Simulation summary

- WSn3O6 [C2/c, #15]: r²SCAN (remark: without LO-TO splitting) top optical phonon 914 cm⁻¹
- AlY3C [Pm-3m, #221]: r²SCAN+rVV10 net moment 0.0 μB per atom
- IrLaAs [I41md, #109]: r²SCAN volume 22 Å³ per atom
- Zn2HgTe3 [Cc, #9]: strained cells' stresses (r²SCAN) longitudinal modulus, as AMSET was given it 74 GPa
- ZrHfO(102) slab [P21/c, #14]: r²SCAN work function 3.8 eV
- CaO2 [I4/mmm]: r²SCAN volume 12 Å³ per atom
- Hf7Ca2O16 [R-3, #148]: r²SCAN density 8.64 g/cm³, energy above competing phases 3 meV/atom, cohesive energy 7.51 eV/atom [experiment: density 8.346 g/cm³ (powder)]
- orthorhombic MgSiN2 [Pna21]: r²SCAN lattice thermal conductivity along a at 300 K by the Boltzmann equation in r2SCAN 53.70 W/(m K), lattice thermal conductivity along b at 300 K by the Boltzmann equation in r2SCAN 60.91 W/(m K), lattice thermal conductivity along c at 300 K by the Boltzmann equation in r2SCAN 60.50 W/(m K), free path beyond which half of the heat is carried at 300 K by the Boltzmann equation in r2SCAN 216.3 nm, mean lattice thermal conductivity with one isotope of each element at 300 K by the Boltzmann equation in r2SCAN 61.08 W/(m K), share of the heat-carrying phonons' scattering that is by four-phonon collisions at 300 K by the Boltzmann equation in r2SCAN 2.0 % [experiment: thermal conductivity 23 W/(m K) (ceramic, 300 K), thermal conductivity 23 W/(m K) (polycrystal, 300 K)]
- VTi3C4 [R-3m, #166]: r²SCAN shear modulus 208 GPa, Young's modulus 499 GPa
- MgCr2S4 [Fd-3m]: HSE06 free path beyond which half of the heat is carried at 300 K by the Boltzmann equation in HSE06 142.2 nm, share of the heat-carrying phonons' scattering that is by four-phonon collisions at 300 K by the Boltzmann equation in HSE06 4.4 %, share of the lattice thermal conductivity in HSE06 at 300 K that is left in grains of 50 nm 31.8 %
- ScCe6O12 [R-3, #148]: HSE06 theoretical band gap 0.2 eV
- PtSi3P2 [P1, #1]: HSE06 complexity factor of the electrons in HSE06 1.7, electron mass in HSE06, in the lightest direction 0.14 mₑ, electron mass in HSE06, in the heaviest direction 1.62 mₑ, least vertical distance from the electrons' band to the next, near its edge, in HSE06 0.72 eV, assured complexity factor of the electrons in HSE06 1.7, assured density-of-states mass of the electrons in HSE06 0.37 mₑ